Calculated properties

We ran r2SCAN on a (22-1)-oriented monoclinic MgBe<sub>2</sub>Te<sub>3</sub> surface (space group Cc, #9) and found that its E<sub>surf</sub> is 0.49 J/m².

When monoclinic Ta<sub>2</sub>Nb<sub>2</sub>C<sub>3</sub> (space group C2/m, #12) is calculated with r2SCAN, the net spin moment is 0.00 μ_B/atom.

We ran RPBE on the (010) surface of LaPdIn4 (space group Cmcm) and found that its E<sub>surf</sub> is 0.60 J/m².

We ran r2SCAN on a (114)-oriented tetragonal Pt<sub>2</sub>Sn surface (space group I4/mmm, #139) and found that its electron work function is 4.68 eV.

We ran r2SCAN on monoclinic Zn<sub>2</sub>Te<sub>3</sub>O<sub>8</sub> (space group C2/c, #15) and found that its energy of the self-trapped hole level above the valence band maximum is 1.82 eV and its E<sub>ST</sub> (hole) is 0.667 eV.

We ran r2SCAN on a (100)-oriented monoclinic Y<sub>4</sub>Co<sub>4</sub>Ga surface (space group C2/m, #12) and found that its energy of oxygen adsorption with the regularized-restored SCAN (r²SCAN) functional is -2.314 eV.

When tetragonal K<sub>2</sub>MnCl<sub>2</sub>F<sub>4</sub> (space group I4/mmm, #139) is calculated with r²SCAN+U+rVV10, the enthalpy of formation is -2.48 eV per atom.

When ferrous pseudobrookite (FeTi<sub>2</sub>O<sub>5</sub>) is calculated with r2SCAN, the atomic volume is 11.4 Å³/atom. In the lab, it shows a volume of 11.62 Å³/atom (diffraction).

We ran r²SCAN+rVV10 on cubic RuIn<sub>31</sub>Sb<sub>32</sub> (space group P-43m, #215) and found that its shear modulus is 22 GPa and its modulus of elasticity in tension is 56 GPa.

We ran r²SCAN, without spin-orbit coupling, over all directions on Ba3Zr2O7 (space group I4/mmm) and found that its electron band mass is 0.57 m0.

When cubic gallium monoarsenide is calculated with optB86b-vdW, the atomic volume is 23.2 Å³/atom. Experimentally, GaAs (F-43m) has a volume of 22.59 Å³/atom (diffraction).

When a neutral O monovacancy (V<sub>O</sub>) in zircon-type hafnium(IV) silicate is calculated with r²SCAN with the RPA's correction, the RPA-corrected oxygen vacancy formation energy is 6.28 eV.

We ran r2SCAN on an isolated Rh impurity in MnP-type iridium monosilicide (space group Pnma, #62) and found that its dissolution energy of rhodium is -1.16 eV, its solution energy of Rh referenced to its chemical potential at saturation is -0.01 eV, its Rh-induced volume change per dopant atom is -0.6 Å3 and its binding energy of the rhodium–vacancy complex is -0.10 eV.

When monoclinic BiScS<sub>3</sub> (space group P2<sub>1</sub>/m, #11) is calculated with HSE06, the computed min. direct gap is 2.18 eV and the computed band gap in the presence of spin-orbit coupling is 1.32 eV.

When CuZn16Sn15Sb16As16 (space group P1) is calculated with r²SCAN+rVV10, the atomic volume is 27.5 Å³/atom.

When CuHg2AlTe4 (space group I-4) is calculated with r2SCAN, the atomic volume is 31.1 Å³/atom.